DFT results

palladium zinc antimonide (Pd9ZnSb2) [P4/mmm, no. 123] by r2SCAN → net magnetic moment 0.0 μB per atom
LuIn2Sn [P4/mmm] by r2SCAN → net magnetic moment 0.0 μB per atom
LuYO2(O2) [Cm, no. 8] by r2SCAN → net magnetic moment 0.0 μB per atom
PbFCl-type samarium oxychloride by r2SCAN (remark: 4f moments left out) → net magnetic moment 0.0 μB per atom
Gd3Ni7B2 [P63/mmc] by r2SCAN (remark: the magnetic order is undecided) → net magnetic moment 0.6 μB per atom [experimental value: saturation moment per atom 1.74 μB (4.2 K, at 7 T)]
delafossite copper scandium oxide [R-3m, no. 166] by PBEsol → net magnetic moment 0.0 μB per atom
SeO2 [P42/mbc] by r2SCAN+rVV10 → net magnetic moment 0.0 μB per atom
strontium gallium oxide (Sr2Ga2O5) [Pbca, no. 61] by HSE06 → net magnetic moment 0.0 μB per atom
potassium silver telluride (KAg3Te2) [C2/m, no. 12] by r2SCAN+rVV10 → net magnetic moment 0.0 μB per atom
Li-Sr-Ag compound Li5Sr3Ag2 [P4/mbm, no. 127] by r2SCAN → net magnetic moment 0.0 μB per atom
ordered Mg0.125Hg0.875Te [F-43m, no. 216] by r2SCAN+rVV10 → net magnetic moment 0.0 μB per atom
K-Ga compound K2Ga3 [I4/mmm, no. 139] by r2SCAN+rVV10 → net magnetic moment 0.0 μB per atom
AgInSnSe4 [I-4] by HSE06+D3 → net magnetic moment 0.0 μB per atom
Sn3S2Br2 [C2/m, no. 12] by optB86b-vdW → net magnetic moment 0.0 μB per atom
MnFe4SiB2 [I4/mcm, no. 140] by r2SCAN → net magnetic moment 1.4 μB per atom [experimental value: MnFe4SiB2 (alloy, tetragonal Cr5B3 type, I4/mcm): saturation moment per atom 1.065 μB (5 K, SQUID magnetometry)]
titanium tin oxide (Ti2Sn3O10) [P2_1, no. 4] by r2SCAN → net magnetic moment 0.0 μB per atom
Cu-Ag-Sn compound CuAgSn [P6_3/mmc, no. 194] by vdW-DF3-opt2 → net magnetic moment 0.0 μB per atom
CaMg2Bi2 [P-3m1] by HSE06 → net magnetic moment 0.0 μB per atom
CaLuMn4Si4 [P4/mmm] by r2SCAN → net magnetic moment 0.0 μB per atom
MgSn(BO3)2 [R-3] by HSE06 → net magnetic moment 0.0 μB per atom
TiGeO4 [I4_1/amd, no. 141] by r2SCAN → net magnetic moment 0.0 μB per atom
Nb3TeI7 [P3m1, no. 156] by r2SCAN+rVV10 → net magnetic moment 0.0 μB per atom
gallium molybdenum fluoride (GaMoF6) [R-3, no. 148] by r2SCAN+U (remark: the magnetic order is undecided) → net magnetic moment 0.4 μB per atom
Al4B6O15 [R3, no. 146] by r2SCAN+rVV10 → net magnetic moment 0.0 μB per atom
cadmium beryllium telluride (Cd3BeTe4) [P-43m, no. 215] by r2SCAN → net magnetic moment 0.0 μB per atom
strontium rhodium boride (SrRh6B4) [P6/mmm, no. 191] by r2SCAN → net magnetic moment 0.0 μB per atom
CaPdSn [Pnma] by r2SCAN+rVV10 → net magnetic moment 0.0 μB per atom
Bi4P3S [Pm, no. 6] by r2SCAN+rVV10 → net magnetic moment 0.0 μB per atom
Na2HgSiO4 [I-42m] by r2SCAN → net magnetic moment 0.0 μB per atom
ordered Mg0.125Zn0.875O [P3m1, no. 156] by r2SCAN+rVV10 → net magnetic moment 0.0 μB per atom
MgZn4O5 [Cmc21] by r2SCANh → net magnetic moment 0.0 μB per atom
Y3GeN2 [C2/m, no. 12] by r2SCAN+D4 → net magnetic moment 0.0 μB per atom